First-principles data

Ni substituting for Mo in A15 Mo3Pt (Pm-3n) (1 in 24) was studied in DFT-r2SCAN, where its unit-cell parameter a equals 4.972 Å, its ⟨dNN⟩ (dopant site, 14-fold coordination) equals 2.854 Å and its atomic volume change ΔΩ/Ω0 equals -0.757 %.
Within DFT-r2SCAN, a Nb atom occupying a Hf lattice site (Nb(Hf)) (site 1 of 3) in ScHf5C6 (C2/m) (1 in 20) is found to have a unit-cell parameter a of 5.679 Å, a b-axis length of 9.826 Å, a lattice constant c of 5.679 Å, a ⟨dNN⟩ (dopant site, 6-fold coordination) of 2.272 Å and an atomic volume change ΔΩ/Ω0 of -0.522 %.
Within DFT-r2SCAN, CsCl-type CsAu (Pm-3m) is found to have a unit-cell parameter a of 4.279 Å. In the lab, it shows a = 4.262 Å (CsCl type).
Within DFT-r2SCAN, As substituting for Ge in Y5Ge3C (P63/mcm) (1 in 12) is found to have a unit-cell parameter a of 8.473 Å, a lattice constant c of 6.523 Å, a ⟨dNN⟩ (dopant site, 7-fold coordination) of 3.040 Å and an atomic volume change ΔΩ/Ω0 of -0.271 %.
An In atom occupying a Ga lattice site (In(Ga)) in TiRhPdGa (I-4m2) (1 in 8) was studied in DFT-r2SCAN, where its unit-cell parameter a equals 4.002 Å, its lattice constant c equals 7.271 Å, its ⟨dNN⟩ (dopant site, 12-fold coordination) equals 2.798 Å and its atomic volume change ΔΩ/Ω0 equals 1.276 %.
A B atom occupying a C lattice site (B(C)) in Ge2Si5C (Amm2) (1 in 4) was studied in DFT-PBEsol, where its unit-cell parameter a equals 3.647 Å, its b-axis length equals 7.499 Å, its lattice constant c equals 10.59 Å, its ⟨dNN⟩ (dopant site, 4-fold coordination) equals 2.149 Å and its atomic volume change ΔΩ/Ω0 equals 0.438 %.
LiSrP (P4/nmm) was studied in DFT-r2SCAN, where its unit-cell parameter a equals 4.369 Å and its lattice constant c equals 6.837 Å.
Within DFT-r2SCAN, Ga6Al2P5Sb3 (R3m) is found to have a unit-cell parameter a of 4.042 Å and a lattice constant c of 79.58 Å.
Within r2SCAN+D3(BJ), N substituting for S (site 1 of 3) in Ta4MoS3Se7 (Cm) (1 in 9) is found to have a unit-cell parameter a of 5.844 Å, a b-axis length of 3.370 Å, a lattice constant c of 31.75 Å, a ⟨dNN⟩ (dopant site, 3-fold coordination) of 2.041 Å and an atomic volume change ΔΩ/Ω0 of -0.252 %.
Within DFT-r2SCAN, Ba2Pd3AgIn4 (C222) is found to have a unit-cell parameter a of 6.922 Å, a b-axis length of 6.943 Å and a lattice constant c of 10.51 Å.
Within DFT-r2SCAN, Pb2CdSeTe2 (P3m1) is found to have a unit-cell parameter a of 4.425 Å and a lattice constant c of 10.84 Å.
An O atom occupying a C lattice site (O(C)) in La3Rh2C2N3 (I4/mmm) (1 in 10) was studied in DFT-r2SCAN, where its unit-cell parameter a equals 3.795 Å, its lattice constant c equals 20.43 Å, its average nearest-neighbor distance at the doped site equals 1.400 Å and its atomic volume change ΔΩ/Ω0 equals 1.022 %.
A Nb atom occupying a Ta lattice site (Nb(Ta)) in Tl3TaS4 (I-43m) (1 in 4) was studied in DFT-r2SCAN, where its unit-cell parameter a equals 7.740 Å, its ⟨dNN⟩ (dopant site, 4-fold coordination) equals 2.283 Å and its atomic volume change ΔΩ/Ω0 equals -0.223 %.
Within DFT-PBEsol, a Fe atom occupying a Co lattice site (Fe(Co)) (next to 4 Co and 8 Pt) in Co5Pt3Pd2 (P4/mmm) (10% Fe) is found to have a unit-cell parameter a of 2.649 Å, a lattice constant c of 18.39 Å, a ⟨dNN⟩ (dopant site, 12-fold coordination) of 2.646 Å and an atomic volume change ΔΩ/Ω0 of 0.478 %.
Within DFT-r2SCAN, S substituting for P in CaNi4AsP2 (P4/mmm) (1 in 8) is found to have a unit-cell parameter a of 3.888 Å, a lattice constant c of 7.381 Å, a ⟨dNN⟩ (dopant site, 5-fold coordination) of 2.407 Å and an atomic volume change ΔΩ/Ω0 of 1.209 %.
Within DFT-r2SCAN, CaPtPdGa2 (P4/nmm) is found to have a unit-cell parameter a of 4.146 Å and a lattice constant c of 10.84 Å.
A Hg atom occupying an Au lattice site (Hg(Au)) in fluorite-type AuIn2 (1 in 8) was studied in DFT-r2SCAN, where its unit-cell parameter a equals 6.605 Å, its ⟨dNN⟩ (dopant site, 8-fold coordination) equals 2.940 Å and its atomic volume change ΔΩ/Ω0 equals 1.785 %.
stannite Cu2CdSnSe4 (I-42m) was studied in DFT-r2SCAN, where its unit-cell parameter a equals 5.859 Å and its lattice constant c equals 11.46 Å. In the lab, it shows a = 5.81 Å.
Within DFT-r2SCAN, a Hg atom occupying a Cd lattice site (Hg(Cd)) in CdP2 (Pna21) (1 in 8) is found to have a unit-cell parameter a of 9.923 Å, a b-axis length of 5.436 Å, a lattice constant c of 5.196 Å, a ⟨dNN⟩ (dopant site, 4-fold coordination) of 2.588 Å and an atomic volume change ΔΩ/Ω0 of -0.155 %.
An I atom occupying a S lattice site (I(S)) (site 1 of 6) in Zn4S3Se (Cm) (1 in 12) was studied in DFT-r2SCAN, where its unit-cell parameter a equals 26.50 Å, its b-axis length equals 3.889 Å, its lattice constant c equals 6.748 Å and its atomic volume change ΔΩ/Ω0 equals 3.309 %.
Zn substituting for In in Mg9InSn2 (P4/mmm) (1 in 4) was studied in DFT-r2SCAN, where its unit-cell parameter a equals 4.442 Å, its lattice constant c equals 13.37 Å, its ⟨dNN⟩ (dopant site, 12-fold coordination) equals 3.087 Å and its atomic volume change ΔΩ/Ω0 equals -0.837 %.
A H atom occupying an O lattice site (H(O)) in eulytine (Bi4Si3O12) (1 in 24) was studied in DFT-HSE06, where its unit-cell parameter a equals 10.43 Å, its average nearest-neighbor distance at the doped site equals 1.490 Å and its atomic volume change ΔΩ/Ω0 equals 1.960 %.
Within DFT-r2SCAN, a Cd atom occupying a Ca lattice site (Cd(Ca)) in CaAl4 (I4/mmm) (1 in 9) is found to have a unit-cell parameter a of 4.300 Å, a lattice constant c of 11.32 Å, a ⟨dNN⟩ (dopant site, 16-fold coordination) of 3.410 Å and an atomic volume change ΔΩ/Ω0 of -0.401 %.
Within DFT-r2SCAN, Zr substituting for Sc in Sc2RuBi (P4/mmm) (1 in 16) is found to have a unit-cell parameter a of 3.265 Å, a lattice constant c of 7.937 Å, a ⟨dNN⟩ (dopant site, 13-fold coordination) of 3.125 Å and an atomic volume change ΔΩ/Ω0 of 0.086 %.
TiMo3Te8 (Pmm2) was studied in r2SCAN+rVV10, where its unit-cell parameter a equals 3.576 Å, its b-axis length equals 13.99 Å and its lattice constant c equals 6.238 Å.
Within DFT-r2SCAN, a Cd atom occupying a Sn lattice site (Cd(Sn)) in Ti6PtSn2 (P-62m) (1 in 6) is found to have a unit-cell parameter a of 7.598 Å, a lattice constant c of 3.256 Å, a ⟨dNN⟩ (dopant site, 9-fold coordination) of 2.873 Å and an atomic volume change ΔΩ/Ω0 of -0.192 %.
Within DFT-r2SCAN, a Ga atom occupying an In lattice site (Ga(In)) (site 1 of 2) in Pd12In3Sn (P4/mmm) (1 in 6) is found to have a unit-cell parameter a of 3.999 Å, a lattice constant c of 15.84 Å, a ⟨dNN⟩ (dopant site, 12-fold coordination) of 2.775 Å and an atomic volume change ΔΩ/Ω0 of -1.014 %.
A Hf atom occupying an Au lattice site (Hf(Au)) in Au3Cu (Pm-3m) (1 in 24) was studied in DFT-r2SCAN, where its unit-cell parameter a equals 4.021 Å, its ⟨dNN⟩ (dopant site, 12-fold coordination) equals 2.832 Å and its atomic volume change ΔΩ/Ω0 equals 0.678 %.
Within DFT-r2SCAN, a Be atom occupying a Cu lattice site (Be(Cu)) in Cu3AsS4 (P-43m) (1 in 12) is found to have a unit-cell parameter a of 5.249 Å, a ⟨dNN⟩ (dopant site, 4-fold coordination) of 2.121 Å and an atomic volume change ΔΩ/Ω0 of -0.455 %.
Ga8P5As3 (R3m) was studied in DFT-r2SCAN, where its unit-cell parameter a equals 3.911 Å and its lattice constant c equals 76.68 Å.
Within DFT-PBEsol, VCo (Pm-3m) is found to have a unit-cell parameter a of 2.857 Å, a density of 7.827 g/cm^3, an average nearest-neighbor distance of 2.474 Å and an average nearest-neighbor distance around Co (CN = 8) of 2.474 Å.
Hg substituting for Cd in CdSe (Fm-3m) (1 in 16) was studied in DFT-PBEsol, where its unit-cell parameter a equals 5.646 Å, its ⟨dNN⟩ (dopant site, 6-fold coordination) equals 2.851 Å and its atomic volume change ΔΩ/Ω0 equals 0.981 %.